Computed values

Crystal & Symmetry & System & Theory & Remark & Result & observed \\
\hline
Pb5S2Se3 & C2/m & neutral Se vacancy (site 2 of 2), 30-atom cell, from the pure elements & DFT-PBE & doubtful: it includes the strain energy of another functional's geometry & formation energy E$_f$ 1.82 eV & - \\
RuMo$_2$W$_3$ & #38 & - & MACE-MPA-0 (machine-learned potential) & doubtful: the cell and its end members may not have kept one structure & mixing enthalpy with respect to Amm2 WMo and Amm2 WRu 83.64 meV per atom & - \\
Ga2AlAs2Sb & Cm & (010) surface, 8.4 Å film & HSE06@PBE & - & electron affinity (EA) 3.70 eV & - \\
rock-salt LaSb & Fm-3m & (110) surface, 9.1 Å film & DFT-PBEsol & - & mean nearest-neighbour distance 3.134 Å; extent of the slab's atomic coordinates along the surface normal 6.882 Å; minimum distance between any two atoms 3.100 Å & - \\
Al$_2$GaInN$_4$ & #82 & (100)-oriented surface, slab thickness = 4.6 Å & r2SCAN+D3(BJ)-ATM & - & E$_{vac}$ − E$_{VBM}$ 4.58 eV & - \\
orthorhombic GeSe & - & 2D form, 3 layers thick & HSE06@PBE & - & theoretical energy gap 1.40 eV & GeSe (Pnma): band gap 1.26 eV (nanostructure, 4 layers, diffuse reflectance) \\
GeSiO$_4$ & #65 & - & DFT (LDA) & - & theoretical energy gap 2.89 eV & - \\
wurtzite MgS & P63mc & neutral Mg vacancy, 36-atom cell & LAK & - & total spin moment per cell 2 μB; maximum local spin moment 0.306 μB & - \\